PBEsol run on Au3Co3O8 in R32 finished: volume = 11.6 Å³/atom
r2SCAN run on ZrHfO4 in Pc, -2.4% biaxial strain in (001), no Poisson relaxation finished: hole mass (harmonic mean over directions) = 1.658 m_e, energy relative to the unstrained cell = 22.46 meV/atom, mean in-plane stress, positive in tension = -13.04 GPa
LDA run on MgBe2P2 in P-3m1 finished: elastic constant C33 = 192.1 GPa, elastic constant C44 = 43.57 GPa, Poisson's ratio (Hill average) = 0.235, longitudinal speed of sound in a polycrystal = 8.472 km/s, transverse speed of sound in a polycrystal = 4.986 km/s, elastic Debye temperature = 686.5 K
PBE run on C14 Mn2Ta (remark: doubtful: it includes the strain energy of another functional's geometry) finished: formation energy = -0.16 eV/atom; vs experimental value: formation enthalpy = -43.51 kJ/mol (C14 Laves, MgZn2-type, high-temperature direct synthesis calorimetry)
rigid-ion Morse (force field) run on SrSnO3 in Imma, -1.5% biaxial strain in the (001) plane finished: volume = 13.1 Å³/atom; vs experimental value: unstrained SrSnO3 (Pnma): volume = 13.07 Å³/atom (diffraction)
PBE run on SnAu4Mg in F-43m finished: density of states within about 0.2 eV of the Fermi level = 0.364 states/eV per atom
PBEsol run on half-Heusler MgLiP in F-43m, ε_[110] = -0.5%, uniaxial (remark: without LO-TO splitting) finished: highest zone-center phonon frequency = 352 cm-1
PBE run on SnMg2SiN4 in I-4, ε_[001] = +0.8%, uniaxial finished: static dielectric constant = 9.7